DFT results

BaSrHgAs2 (space group Cmc2_1) was studied in PET-OMat-S (machine-learned potential), where its mean atomic volume equals 31 Å3/atom.
AuInTe4 (space group C2/m) ((001) in-plane biaxial strain of -1.5%) was studied in PET-OMat-S (machine-learned potential), where its mean atomic volume equals 30 Å3/atom.
Within rVV10, Mg6TeS5 (space group Cm) is found to have a mean atomic volume of 26 Å3/atom.
Within r²SCAN+rVV10, Mg2SiGeP4 (space group I-4) is found to have a mean atomic volume of 21 Å3/atom.
Within r2SCAN, CsAcTeSe (space group R3m) (uniaxial strain ε = -1% along [11-20]) is found to have a mean atomic volume of 43 Å3/atom.
WSe3 (space group Pm-3m) (+2.4% biaxial strain in the (001) plane) was studied in PBEsol, where its mean atomic volume equals 30 Å3/atom.
LiNbO3-type ZnSnO3 ((11-20) in-plane biaxial strain of +2%) was studied in PBEsol, where its mean atomic volume equals 12 Å3/atom.
NaBiF6 (space group P312) was studied in HISS, where its mean atomic volume equals 16 Å3/atom. Experimentally, NaBiF6 (R-3) has a volume of 16.36 Å³/atom (diffraction).